Simulation summary

formula & symmetry & system & method & remark & result & lab value \\
\hline
rhombohedral ScInO$_{3}$ & No. 161 & P = 20 GPa & PBEsol0 & - & computed E$_{g}$^dir 5.638 eV & - \\
cubic TiBaO$_{3}$ & - & shear strain of +1.8% between the [001] and [110] directions & PBE & - & E$_{strained}$ − E$_{unstrained}$ 1.591 meV/atom; stress in shear 2.184 GPa & - \\
GaAlSb2 & Cm & Cm order with 39% unlike pairs & r²SCAN & - & volume 29.2 Å^3/atom & - \\
CdTe & P6422 & -2% uniaxial strain along [0001] & PBEsol & - & average lateral strain 0.988 % & - \\
tetragonal SnPbO$_{3}$ & No. 99 & - & B3LYP & - & computed electronic band gap 2.98 eV & SnPbO3 (Fd-3m): band gap 2.8 eV (powder, UV-vis diffuse reflectance) \\
BiSbSe$_{3}$ & - & 2D sheet & r²SCAN & doubtful & hole effective mass (harmonic mean over directions) 1.089 m0 & - \\
hexagonal LiBr & No. 194 & - & PBEsol & - & volume 19.7 Å^3/atom & LiBr (Fm-3m): volume 20.81 Å³/atom (diffraction) \\
tetragonal Ni$_{5}$Ru$_{4}$EuSi$_{4}$ & No. 140 & - & PBE+U & - & volume 13.8 Å^3/atom & - \\